Benchmark for Cs4PbI6 (R-3c)

Band gap
- calculated, PW91: 3.43 eV
- calculated, mBJ: 4.14 eV
- calculated, PBE: 3.44 eV
- calculated, HSE06@PBE: 4.21 eV
- measured: 3.38 eV (optical gap, optical absorption)
- measured: 3.06 eV (optical gap, powder, 295 K, diffuse reflectance)

Lattice constant c
- calculated, PBE: 18.62 Å
- measured: 18.3 Å (powder X-ray diffraction)
- measured: 18.313 Å
- measured: 18.36 Å (trigonal R-3c, 300 K, hexagonal setting, powder XRD)
- measured: 18.311 Å (trigonal zero-dimensional halide, powder, 298 K, hexagonal setting, synchrotron XRD)

Lattice constant a
- calculated, PBE: 14.92 Å
- measured: 14.528 Å
- measured: 14.568 Å (trigonal zero-dimensional halide, powder, 298 K, hexagonal setting, synchrotron XRD)
- measured: 14.558 Å (powder X-ray diffraction)
- measured: 14.609 Å (trigonal R-3c, 300 K, hexagonal setting, powder XRD)